compound	space group	functional	remark	result	experimental value
Na2Nb3Tc3Te6	P31	r2SCAN+rVV10	-	ρ 6.67 g/cm3; energy above the lowest-energy combination of other phases -44 meV atom⁻¹; E$_{coh}$ per atom 4.73 eV per atom	-
Ba$_{2}$LuTaO$_{6}$ (barium lutetium tantalate)	Fm$\bar{3}$m, cubic	r²SCAN	-	net magnetic moment μ 0.00 μB per atom	-
Sr$_{3}$OsO$_{6}$	P2$_{1}$/c, monoclinic	PBE	-	net magnetic moment μ 0.00 μB per atom	Sr3OsO6 (cubic B-site-ordered double perovskite, Fm-3m): saturation moment per atom = 0.077 μB (film, 1.9 K, SQUID-VSM magnetometry)
CsRbTc$_{2}$Br$_{6}$	Fm$\bar{3}$m, cubic	r²SCAN	-	theoretical electronic band gap 1.70 eV	-
Cs$_{4}$NiO$_{2}$Cl$_{3}$	P2$_{1}$/m, monoclinic	r2SCAN+U	the magnetic order is undecided	net magnetic moment μ 0.10 μB per atom	-
LaIrTe	P2$_{1}$3, cubic	PBE	-	ρ 9.50 g/cm3; energy above the lowest-energy combination of other phases 267 meV atom⁻¹; E$_{coh}$ per atom 5.52 eV per atom; DOS at E$_{F}$ 0.01 per eV per atom	-
RbAgF$_{5}$	P2$_{1}$, monoclinic	r2SCAN+rVV10	-	volume 15.4 Å³ per atom	-
V$_{2}$CrB$_{2}$	P4/mbm, tetragonal	r²SCAN	-	volume 9.4 Å³ per atom	-